Crystal, Symmetry, Theory, Result, experiment
zircon (ZrSiO4), -, PBE+D3, static dielectric constant 13.1, "static permittivity = 12 (zircon, 293 K)"
1T-chromium ditelluride, -, r²SCAN, transverse speed of sound 1.42 km/s; Debye temperature 151 K, -
RhSi, P21/c, r2SCAN0, formation energy -1.12 eV per atom, RhSi (P213): formation enthalpy = -122.17 kJ/mol
D024 HfPd3, -, PBE, lattice constant a 5.668 Å; lattice constant c 9.303 Å, "a = 5.595, c = 9.192 Å (DO24)"
tetragonal cerium dicarbide, I4/mmm, HSE06+D3, lattice constant a 3.820 Å; lattice constant c 6.417 Å, "a = 3.875, c = 6.477 Å (CaC2 type, 5 K, neutron diffraction)"
cubic potassium tetracyanomercurate, Fd-3m, BEEF-vdW, volume 25.5 Å³ per atom, volume = 23.61 Å³/atom (diffraction)
antifluorite beryllium carbide, -, OFR2, formation energy -0.23 eV per atom, "formation enthalpy = -27.06 kcal/mol, or -0.3911 eV/atom (298 K)"
AlB2-type zirconium diboride, -, RPBE, isotropic shear modulus 223 GPa; isotropic Young's modulus 506 GPa; isotropic Poisson's ratio 0.133; elastic constant C11 545 GPa; elastic constant C12 54.7 GPa; elastic constant C13 115 GPa, "shear modulus = 231.7 GPa (single crystal, 300 K, rectangular parallelepiped resonance), Young's modulus = 500 GPa (298 K, common value for TiB2, ZrB2 and HfB2), Poisson's ratio = 0.11 (polycrystal), C11 = 567.8 GPa (single crystal, 300 K), C12 = 56.9 GPa (single crystal, 300 K), C13 = 120.5 GPa (single crystal, 300 K)"